According to HSE06, Sr4Pt2AuZn (P-6m2) has a calculated band gap of 0.0 eV. At the PET-OMat-S (machine-learned potential) level, LaPrFe2Ge6 (Pmn21) (2 + 2 superlattice) shows a shear modulus (Hill average) of 49.35 GPa, a Young's modulus (Hill average) of 125.7 GPa, a Poisson's ratio (Hill average) of 0.274, a longitudinal speed of sound in a polycrystal of 4.682 km/s, a transverse speed of sound in a polycrystal of 2.613 km/s and an elastic Debye temperature of 324.6 K. According to r2SCAN, Nb2NiRu (Pmmm) (3 + 3 superlattice) has a density of states within about 0.4 eV of the Fermi level of 0.980 states/eV per atom. At the rMS-RPBEl level, KRbTiCl5 (Pmmm) (1 + 1 superlattice) shows a magnetic moment of 0.1 μB per atom. At the PBEsol level, Mn2Co4SiGe (P4/mmm) (1 + 1 superlattice) shows a density of states within about 0.4 eV of the Fermi level of 0.395 states/eV per atom, a spin polarisation near the Fermi level of 58.39 %, a largest spin moment on one atom of 3.045 μB, a magnetocrystalline anisotropy (positive for an easy axis) of 0.002 meV/atom, a magnetocrystalline anisotropy per volume (positive for an easy axis) of 0.031 MJ/m³ and an orbital moment of the most magnetic element of 0.014 μB. At the r2SCAN level, CdSe (Fm-3m) shows a density of states within about 0.4 eV of the Fermi level of 0.258 states/eV per atom. At the MACE-MPA-0 (machine-learned potential) level, Ta8MnFeP2 (P4/m) (2 + 2 superlattice) shows a bulk modulus of 265 GPa. According to PBEsol, TiCo2AsP (P-3m1) (2 + 2 superlattice) (remark: doubtful: the average over energy may be far from the value at the Fermi level itself, and can even change the other way) has a density of states within about 0.4 eV of the Fermi level of 0.789 states/eV per atom. At the PBEsol level, NiAu2Zn (P4/mmm) shows a calculated band gap of 0.0 eV. At the r2SCAN level, Sc4RuCuAgGa (R-3m) (2 + 2 superlattice) shows a volume of 18 Å³ per atom. According to EAM (force field), AgAu (Pbcm) (2 + 2 superlattice) has a shear modulus (Hill average) of 32.22 GPa, a Young's modulus (Hill average) of 89.06 GPa, a Poisson's ratio (Hill average) of 0.382, a longitudinal speed of sound in a polycrystal of 3.358 km/s, a transverse speed of sound in a polycrystal of 1.468 km/s and an elastic Debye temperature of 192.2 K. Experimentally, LaAsTe (Pnma) has a volume of 28.05 Å³/atom (153 K, diffraction). At the MS-PBEl level, LaAsTe (Pnma) shows a volume of 29 Å³ per atom. According to r2SCAN, ScGaInAlN4 (P1) (2 + 2 superlattice) (remark: doubtful: the cells may differ in a second way, such as a distortion that only some of them made, so their differences needn't come from the stated change) has an onset of strong absorption (10 per μm) of 3.865 eV. At the MACE-MPA-0 (machine-learned potential) level, ZrV2Mn (P4/mmm) shows a bulk modulus of 164 GPa. According to PET-OMAD-S (machine-learned potential), Cu2AlGaS4 (I-4) (1 + 1 superlattice) has a volume of 18 Å³ per atom. According to LDA, Fe6RuIr (P-6m2) (1 + 1 superlattice) has a density of states within about 0.4 eV of the Fermi level of 1.207 states/eV per atom. According to RPA@r²SCAN, NbMoRu2Co2 (P-6m2) (1 + 1 superlattice) has a formation energy of -0.1 eV per atom. According to r2SCAN, ZrMnGeC (P-6m2) has a magnetic moment of 0.7 μB per atom. According to PBEsol, Sr2MnZnO2S2 (P3m1) has a reflectance at 589 nm of 18.13 %, a refractive index at 589 nm of 2.479, an extinction coefficient at 589 nm of 0.086, a refractive index at 193 nm of 2.236 and an extinction coefficient at 193 nm of 1.415. According to PET-OMat-S (machine-learned potential), LiSmTeSe (R3m) (1 + 1 superlattice) has a shear modulus (Hill average) of 16.52 GPa, a Young's modulus (Hill average) of 42.81 GPa, a highest zone-centre vibration of the computed cell of 215.3 cm⁻¹, a Poisson's ratio (Hill average) of 0.296, a longitudinal speed of sound in a polycrystal of 3.194 km/s and a transverse speed of sound in a polycrystal of 1.720 km/s. According to MGGAC, Sc4BC (P-4m2) (2 + 2 superlattice) has a calculated band gap of 0.0 eV. At the PBEsol level, ZrNbFe (Pmmn) (2 + 2 superlattice) shows a magnetic moment of 0.2 μB per atom. According to r2SCAN, TiWMoCo (Imm2) has a density of states within about 0.4 eV of the Fermi level of 0.754 states/eV per atom, a spin polarisation near the Fermi level of 22.06 % and a largest spin moment on one atom of 1.626 μB. At the r2SCAN level, RbBrCl2 (R-3m) shows a calculated band gap of 2.6 eV.